Computed values

compound  space group  system  functional  remark  result  experiment
TaCu2Al  P63/mmc  -  PET-OMat-S (machine-learned potential)  -  enthalpy of formation -0.03 eV per atom  -
beta-MgMoO4  C2/m  +1.5% uniaxial strain along [100]  HSE06 hybrid DFT  -  lattice parameter along the a axis 10.45 Å; unit-cell parameter b 9.241 Å; unit-cell edge length c 7.013 Å; density 3.778 g/cm^3; nearest-neighbor distance averaged over all atoms 1.801 Å; minimum first-shell coordination distance d_min of Mo 1.726 Å  -
Pt7Cu  Fm-3m  +1% biaxial strain in the (001) plane  GFN1-xTB (tight binding)  -  mean atomic volume 16.9 Å³ per atom  unstrained Pt7Cu (Fm-3m): volume 14.77 Å³/atom (diffraction)
NaBa2O6I  Fm-3m  -  DD-RSH-CAM  -  calculated bandgap energy 6.07 eV  -
Nb11W  Immm  -  HISS  -  calculated bandgap energy 0.00 eV  -
ordered CdSe0.5S0.5  Pmc21  -  DSH  -  calculated bandgap energy 2.09 eV  -
SiSe  F-43m  -  r2SCAN meta-GGA  -  calculated bandgap energy 0.00 eV  -
C4H9N5  C2/c  -1.5% biaxial strain in the (001) plane, other dimensions held  r2SCAN meta-GGA  -  m_e* 3.91 m_e  -
PdZrF6  R-3  at 3 GPa  DFT (PBEsol)  -  density of states within about 0.2 eV of the Fermi energy 1.045 states/eV per atom  -
TiW2Al6  C222  -  OFR2  -  mean atomic volume 15.5 Å³ per atom  -
ZnVAlO4  Imma  spins ferromagnetic  r2SCAN meta-GGA  -  lattice parameter along the a axis 5.726 Å; unit-cell parameter b 5.828 Å; unit-cell edge length c 8.440 Å; density 4.889 g/cm^3; nearest-neighbor distance averaged over all atoms 1.935 Å  -
PrAuO3  R-3c  -  SevenNet-0 (machine-learned potential)  -  enthalpy of formation -1.59 eV per atom  -
Ba2Mg6Si2Ge  Ima2  -  DFT (PBEsol)  -  density of states within about 0.4 eV of the Fermi energy 0.401 states/eV per atom; ΔE vs. Amm2 order 0.030 meV per atom  -
ordered Ga0.625Al0.375Se0.625S0.375  P3m1  +1.5% uniaxial strain along [1-100]  r2SCAN+D3(BJ)  -  mean atomic volume 23.6 Å³ per atom  -
S  Cmcm  at 3 GPa  HSE06+D3  doubtful  m_h* (harmonic average over directions) 0.527 m_e  -
WCo3Si5  I-4m2  -0.8% biaxial strain in the (001) plane  HSE06 hybrid DFT  -  calculated bandgap energy 0.00 eV  -
RbBrF  I4/mmm  -  TPSS  -  m_e* 1.21 m_e  -
B3N2As  R32  -  rVV10  -  Hill-averaged shear modulus G_H 35.62 GPa; Young's modulus E in the Hill approximation 88.55 GPa; elastic stiffness constant C11 316.4 GPa; elastic stiffness constant C12 43.19 GPa; elastic stiffness constant C13 8.96 GPa  -
YSc2InAs  P4/mmm  -  SevenNet-0 (machine-learned potential)  -  Hill-averaged shear modulus G_H 17.50 GPa; Young's modulus E in the Hill approximation 48.11 GPa; elastic stiffness constant C11 150.6 GPa; elastic stiffness constant C12 26.56 GPa; elastic stiffness constant C13 21.29 GPa; elastic stiffness constant C33 135.2 GPa  -
YLuSn  P4/nmm  -  v2-sregTM  -  density of states within about 0.2 eV of the Fermi energy 0.693 states/eV per atom  -
BaAgPSe4  I-4  -  MGGAC  doubtful  m_h* (harmonic average over directions) 2.437 m_e  -
NbWRe2Te8  Pmm2  -  r2SCAN meta-GGA  doubtful: it includes the strain energy of another functional's geometry  enthalpy of formation -0.10 eV per atom  -
Ag12In3Sn  Im-3m  -  TM  -  calculated bandgap energy 0.00 eV  -
MnNiV2O7  C2  -  r2SCAN meta-GGA  not the ground state  minimum first-shell coordination distance d_min of Ni 2.026 Å; maximum first-shell Ni–neighbour separation r_max 2.083 Å  -